{"formula": "Co", "sg": "Fm-3m", "xc": "r²SCAN", "bulk elastic modulus [GPa]": 213, "observed": "bulk modulus = 182 GPa (300 K)"}
{"formula": "CaSi2B2O8", "sg": "Pnma", "xc": "DD-RSH-CAM", "theoretical DD-RSH-CAM minimum direct gap minus fundamental gap [eV]": 0.00}
{"formula": "K2Au", "sg": "P63/mmc", "xc": "r2SCAN+rVV10", "mass per unit volume [g cm⁻³]": 3.22, "energy above the convex hull of competing phases [meV/atom]": 116, "cohesive energy [eV atom⁻¹]": 1.96, "electronic density of states at the Fermi level N(E_F) [per eV per atom]": 0.60}
{"formula": "CsGaAs4", "sg": "Pnma", "xc": "r2SCAN+rVV10", "magnetization M [μ_B/atom]": 0.00}
{"formula": "PbCd7Cl12F6", "sg": "P312", "case": "(0001) surface", "xc": "r2SCAN+rVV10", "ionization potential (semilocal DFT) [eV]": 8.35, "semi-local DFT electron affinity (EA) [eV]": 6.06}
{"formula": "Ba4CaGe2Bi", "sg": "I4/mcm", "case": "neutral Ca vacancy, Ca-rich", "xc": "r²SCAN", "ΔE_f [eV]": 0.23}
{"formula": "monoclinic RbHfAsSe", "sg": "P21/m", "xc": "r²SCAN", "bulk elastic modulus [GPa]": 48}
{"formula": "orthorhombic PmNiSi2", "sg": "Cmcm", "xc": "r²SCAN", "ΔE_f [eV atom⁻¹]": -0.87}